Simulation summary

Task: estimate the HSE06@PBE result for Sn<sub>3</sub>GeSi<sub>2</sub>N<sub>8</sub> in Pm (at p = 4 GPa).
Answer: calculated direct band gap 2.666 eV

Q: What does HSEsol give for Al<sub>8</sub>As<sub>7</sub>Sb in Pm (+2.4% uniaxial strain parallel to [010])?
A: The calculated direct band gap is 1.836 eV.

Task: estimate the HSE06@PBE result for 2H-MoTe<sub>2</sub> (at p = 1.5 GPa).
Answer: calculated direct band gap 1.491 eV
As measured, MoTe2 (P63/mmc) at ambient pressure has a smallest direct gap of 1.03 eV (room-temperature photoluminescence).

Q: What does PBE give for ZnWO4 in F-43m (on the lattice of ZnTeO4)?
A: The calculated direct band gap is 4.955 eV.

Task: estimate the HSE06@PBE result for Be<sub>2</sub>C in Fm-3m ([111] axis strained by -2.25%, remaining dimensions unchanged).
Answer: calculated direct band gap 4.927 eV

Q: What does HSE06@PBE give for a 2D sheet of Ga<sub>4</sub>N<sub>3</sub>Cl<sub>3</sub> (uniaxial strain of +1% parallel to the shortest primitive vector)?
A: The calculated direct band gap is 3.872 eV.

Q: What does PBE give for YLuV2O8 in I-4m2 (+3% biaxial strain in the (001) plane)?
A: The calculated direct band gap is 2.978 eV.

Q: What does PBE give for PbSn<sub>2</sub>SeTe<sub>2</sub> in P3m1?
A: The calculated direct band gap is 0.191 eV.

Q: What does PBE give for zincblende InP?
A: The calculated direct band gap is 0.592 eV.
Experiment gives it a band gap of 1.35 eV (cubic (-43m)).

Task: estimate the GW (G₀W₀@PBEsol) result for LaMg<sub>2</sub>SbO<sub>6</sub> in R-3.
Answer: calculated direct band gap 5.690 eV

Task: estimate the PBEsol+SOC result for a sheet of GeSb2Te4.
Answer: calculated direct band gap 0.610 eV

Q: What does HSE06@PBE give for AlGa<sub>2</sub>Sb<sub>3</sub> in Imm2 ([100] axis strained by -3%, remaining dimensions unchanged) (remark: doubtful: the k-mesh, or the interpolation on it, may be too coarse)?
A: The calculated direct band gap is 1.278 eV.

Task: estimate the GW (G₀W₀@LDA) result for TiBaO<sub>2</sub>S in Pmm2.
Answer: calculated direct band gap 3.036 eV

Q: What does HSE06@PBE give for ilmenite NbNaO<sub>3</sub> (-1% uniaxial strain parallel to [11-20])?
A: The calculated direct band gap is 6.021 eV.
When unstrained NbNaO3 (Pbcm) is measured, the smallest direct gap is 4.45 eV (295 K, spectroscopic ellipsometry).

Q: What does HSE06 give for Al<sub>4</sub>P<sub>3</sub>As in P-4m2?
A: The calculated direct band gap is 2.227 eV.

Task: estimate the B3LYP result for GaAl<sub>2</sub>In<sub>9</sub>Te<sub>3</sub>Se<sub>9</sub> in P31m (under biaxial strain of +2% in the (0001) plane).
Answer: calculated direct band gap 1.180 eV

Q: What does LDA give for AlGa<sub>6</sub>As<sub>7</sub> in R3m (+3% uniaxial strain parallel to [1-100])?
A: The calculated direct band gap is 0.260 eV.

Q: What does PBEsol give for TiO<sub>2</sub> in P6<sub>2</sub>22 (under biaxial strain of -4.5% in the (11-20) plane)?
A: The calculated direct band gap is 3.614 eV.
Experimentally, unstrained TiO2 (anatase, I41/amd) has a smallest direct gap of 3.98 eV (experiment quoted from earlier work).

Q: What does HSE06@PBE give for spinel CdLu<sub>2</sub>Se<sub>4</sub> (under biaxial strain of +1.5% in the (110) plane)?
A: The calculated direct band gap is 1.384 eV.

Task: estimate the PBEsol result for Li<sub>4</sub>TeO<sub>5</sub> in P-1 (under biaxial strain of -1.5% in the (010) plane).
Answer: calculated direct band gap 3.089 eV

Q: What does HSE06@PBE give for SiMoN<sub>2</sub>H<sub>4</sub> in Amm2?
A: The calculated direct band gap is 2.887 eV.

Task: estimate the AM05 result for Ge3C5 in P-43m.
Answer: calculated direct band gap 1.636 eV

Q: What does mBJ give for YLuTa2O8 in C2 (-2.4% biaxial strain in the (001) plane)?
A: The calculated direct band gap is 5.253 eV.

Q: What does GW (G₀W₀@PBE) give for wurtzite MgTe in P63mc (-1.5% biaxial strain in the (0001) plane)?
A: The calculated direct band gap is 3.572 eV.
As measured, unstrained MgTe (β, wurtzite, P63mc) has a band gap of 3.49 eV (direct).